Calculated properties

compound, symmetry, case, method, mean atomic volume [Å³ per atom], lab value
Sc2Ir, No. 227, -, r2SCAN, 19.2, -
Ba3Sn2P4, No. 14, -, r2SCAN+rVV10, 30.8, volume = 30.63 Å³/atom (diffraction)
Th3Bi2As, C2/m, -, r2SCAN+rVV10, 31.4, -
ZnGe(PO4)2, No. 12, -, r2SCAN+rVV10, 10.5, -
gallium(II) oxide, No. 44, -, r2SCAN+rVV10, 15.1, -
KBS2, R-3c, -, r2SCAN, 24.9, volume = 24.41 Å³/atom (diffraction)
scheelite-type barium molybdate(VI), No. 88, -, r2SCAN, 16.8, "volume = 16.67 Å³/atom (298 K, diffraction)"
Cd2(SO4)(OH)2, No. 15, -, HSE06, 12.0, -
Zr5CdPb3, P63/mcm, -, r2SCAN, 22.7, -
CuGa2AsSe2, No. 119, -, r2SCAN+rVV10, 21.9, -
MnAs2Se4, C2/m, -, r2SCAN+rVV10, 23.7, -
SrMnF4, No. 88, -, r2SCAN+U, 14.7, -
Mg2CdO3, No. 139, -, r2SCAN+rVV10, 10.8, -
NbIBr3, No. 71, -, r2SCAN+rVV10, 31.1, -
AlSbO3, No. 14, -, HSE06, 12.7, -
RbAg3Te2, P-1, no spin, r2SCAN+rVV10, 28.1, RbAg3Te2 (C2/m): volume = 28.47 Å³/atom (diffraction)